Simulation summary

Calculations on AgAuHg2S2 (P-1) with HSE yield a theoretical band gap of 1.62 eV.

With r²SCAN, we obtain for the silver tetrathioarsenate(100) surface (Pmn21) (7.7-Å-thick slab) a theoretical band gap of 1.82 eV.

With WC, we obtain for Al2SeSTe (Cc) a theoretical band gap of 2.45 eV.

With HSE, we obtain for the ZrTiAs(100) surface (I4/mmm) (7.5-Å-thick slab) a theoretical band gap of 0.00 eV.

With vdW-DF-C09, we obtain for the (100) surface of In3PAs2 (Imm2) (4.3 Å film) a theoretical band gap of 1.73 eV. Experiment gives bulk In3PAs2 (alloy, F-43m) a band gap of 0.7 eV (0 K, transmission edge and photoluminescence).

With r²SCAN, we obtain for the InAl4P4As(11-20) surface (R3m) (5.9-Å-thick slab) a theoretical band gap of 0.77 eV.

Calculations on the trilithium arsenide(0001) surface (P63/mmc) (15.6-Å-thick slab) with rev-vdW-DF2 yield a theoretical band gap of 0.93 eV.

Calculations on the Ge2STe(010) surface (P21/m) (8.0-Å-thick slab) with HSE yield a theoretical band gap of 1.01 eV.

Calculations on ditin trioxide (R-3) with rev-vdW-DF2 yield a theoretical band gap of 2.44 eV.

With BEEF-vdW, we obtain for Sr2Pd3ZnGa4 (P-4m2) a theoretical band gap of 0.00 eV.

Calculations on the Co4Cu(10-11) surface (R-3m) (4.2-Å-thick slab) with GGA-PBEsol yield a theoretical band gap of 0.00 eV.

Calculations on the Mn2Ge(10-10) surface (P63/mmc) (7.1-Å-thick slab) with PBEsol+DMFT yield a theoretical band gap of 0.00 eV.

With HISS+SOC, we obtain for a (100) slab of SrTiN2 (with a thickness of about 10 Å) a theoretical band gap of 3.00 eV.

With HSE, we obtain for the MgZnS2(001) surface (Pnma) (13.7-Å-thick slab) a theoretical band gap of 3.31 eV.

Calculations on BaPbCr2O8 (I-4) with DD-RSH-CAM yield a theoretical band gap of 4.78 eV.

With optPBE-vdW, we obtain for IrCuS3 (C2/m) a theoretical band gap of 0.00 eV.